Simulation summary

Q: What does PET-OMat-S+D3(BJ) (machine-learned potential) give for ordered InSe₀.₆₂₅S₀.₃₇₅ (Pm) (remark: without LO-TO splitting)?
A: The top optical phonon is 277 cm⁻¹.

Task: estimate the HSE03 result for CoNiTi2O6 (R3) (remark: not the ground state).
Answer: largest spin moment on one atom 2.581 μB

Task: estimate the r²SCAN+rVV10 result for ordered Ga₀.₂₅Al₀.₇₅N (Pm) (ordered, space group Pm, 42% unlike pairs) (remark: doubtful: it includes the strain energy of another functional's geometry).
Answer: energy relative to the Pm order with 38% unlike pairs 0.037 meV/atom

Q: What does PBE give for Zr₃WGe₃Si₅ (P2)?
A: The shortest distance from Zr to its first shell of neighbours is 2.682 Å and the longest distance from Zr to its first shell of neighbours is 3.393 Å.

Task: estimate the PBE result for the gallium arsenide GaAs.
Answer: shear modulus (Hill average) 40.52 GPa, Young's modulus (Hill average) 99.42 GPa, elastic constant C11 99.11 GPa, elastic constant C12 41.44 GPa and elastic constant C44 50.89 GPa
In experiments on GaAs (F-43m), the shear modulus is 46.6 GPa, the Young's modulus is 117 GPa, the C11 is 118.77 GPa (β-ZnS type, single crystal, 298 K), the C12 is 53.72 GPa (single crystal, 300 K) and the C44 is 59.4 GPa (zincblende, single crystal, pure).

Q: What does r²SCAN+rVV10 give for NiN₆H₁₂O₄ (C2/m) (+1.2% [010] uniaxial strain)?
A: The net moment is 0.09 μB per atom.

Q: What does PBE give for AlInMnNi intermetallic (P4/mmm) (+2% (001) biaxial strain)?
A: The lattice constant a is 2.984 Å, the lattice constant c is 13.32 Å, the density is 7.148 g/cm³, the mean distance to the nearest neighbour is 2.632 Å, the shortest distance from Mn to its first shell of neighbours is 2.639 Å and the longest distance from Mn to its first shell of neighbours is 2.991 Å.

Q: What does PET-OMAD-S (machine-learned potential) give for Ru₄CSi₃ (R3)?
A: The energy of formation is -0.29 eV per atom.

Task: estimate the SevenNet-l3i5 (machine-learned potential) result for the silver aluminum gallium selenide Ag₂AlGaSe₄ (Ama2).
Answer: highest zone-centre vibration of the computed cell 348.4 cm⁻¹ and energy relative to the I-4 order 69.63 meV/atom

Q: What does GFN1-xTB (tight binding) give for the tungsten sulfide WS₂ (P6₃/mmc) (+3.6% biaxial strain in (0001), no Poisson relaxation)?
A: The hole mass (harmonic mean over directions) is 0.594 m_e, the energy relative to the unstrained cell is 31.44 meV/atom and the mean in-plane stress, positive in tension is 7.655 GPa.
Measurements on WS2 (single-layer 2H, P63/mmc) find a hole mass of 0.45 m_e (monolayer, doped, 85 K, ARPES).

Q: What does PBE give for Ga₃Al₂As₃Sb₂ (I-4m2) (at 1.5 GPa)?
A: The volume is 25.5 Å³ per atom.

Task: estimate the r2SCAN result for NbV₄Mo intermetallic (F-43m) (remark: doubtful).
Answer: density of states within about 0.2 eV of the Fermi level 0.457 states/eV per atom

Task: estimate the r²SCAN+D4 result for Rb₅Hg₃ intermetallic (P3m1).
Answer: density of states within about 0.2 eV of the Fermi level 0.601 states/eV per atom

Task: estimate the WC result for the cesium rubidium chloride Cs₅RbCl₆ (P2/m).
Answer: hole mass (harmonic mean over directions) 1.272 m_e, shear modulus (Hill average) 12.12 GPa and Young's modulus (Hill average) 30.41 GPa

Task: estimate the LDA result for the rubidium copper aluminum nitride RbCuAlN₂ (P-4m2) (remark: doubtful: it includes the strain energy of another functional's geometry).
Answer: energy of formation -0.36 eV per atom

Q: What does PBE give for Ti₂TaNbRu₄ intermetallic (P4/mmm) (+2% (001) biaxial strain)?
A: The density of states within about 0.2 eV of the Fermi level is 0.862 states/eV per atom.

Q: What does SevenNet-l3i5+D3(BJ) (machine-learned potential) give for In₄Te₂SeS (P3m1)?
A: The lowest optical phonon at the zone centre (negative if imaginary) is 16.39 cm⁻¹.

Q: What does PBE give for the lead bismuth tantalum oxide Pb₂BiTaO₆ (P4/mmm)?
A: The density of states within about 0.2 eV of the Fermi level is 0.194 states/eV per atom.

Q: What does LDA give for H₄NF Ih?
A: The static permittivity is 3.8.

Task: estimate the PBEsol result for SrSi2 (P6/mmm).
Answer: volume 22.1 Å³ per atom
In experiments on SrSi2 (P4332), the volume is 23.26 Å³/atom (diffraction).

Q: What does PBE give for Au₂NaClBr₂ (P3m1) (remark: without LO-TO splitting)?
A: The top optical phonon is 152 cm⁻¹.

Task: estimate the PBEsol result for TaNbN2 (Amm2).
Answer: volume 10.4 Å³ per atom

Task: estimate the PBEsol result for CoCu₃Al₅ intermetallic (P2/m) (at 4 GPa).
Answer: density of states within about 0.2 eV of the Fermi level 0.432 states/eV per atom and spin polarisation near the Fermi level -7.01 %

Q: What does PET-OMAD-S (machine-learned potential) give for GeSbCl (P3m1) (remark: doubtful: it relaxed to a cell whose proportions differ from the given one's by over 8%)?
A: The energy of formation is -0.06 eV per atom.

Q: What does LDA give for Cs₂SnGeCl₆ (P4/mmm)?
A: The energy of formation is -1.57 eV per atom.

Q: What does PBE give for V₄P₂O (P-6m2)?
A: The volume is 13.2 Å³ per atom.

Q: What does PET-OMat-S (machine-learned potential) give for rock-salt ScSe (Fm-3m)?
A: The bulk modulus is 81 GPa.

Task: estimate the PBE result for the chromium silicide Cr₃Si (Pm-3n) (at 4 GPa).
Answer: volume 11.4 Å³ per atom
In the lab, Cr3Si (Pm-3n) at ambient pressure shows a volume of 11.81 Å³/atom (diffraction).

Task: estimate the PET-OMAD-S (machine-learned potential) result for the titanium indium aluminum nitride Ti₄InAlN₂ (P-6m2) (+2.4% biaxial strain in (11-20), no Poisson relaxation).
Answer: energy relative to the unstrained cell 15.77 meV/atom and mean in-plane stress, positive in tension 7.372 GPa

Q: What does r2SCAN give for the cobalt iridium palladium silicide Co₂IrPd₂Si₅ (P4mm) (at 3 GPa)?
A: The density of states within about 0.2 eV of the Fermi level is 0.510 states/eV per atom.

Q: What does rev-vdW-DF2 give for FeI2 (P-3m1) (-4.5% biaxial strain in the (0001) plane, other dimensions held)?
A: The mean distance to the nearest neighbour is 2.750 Å, the shortest distance from Fe to its first shell of neighbours is 2.750 Å and the longest distance from Fe to its first shell of neighbours is 2.750 Å.

Q: What does r2SCAN give for the strontium copper tungsten oxide Sr₂CuWO₆ (Fm-3m)?
A: The calculated band gap is 0.00 eV.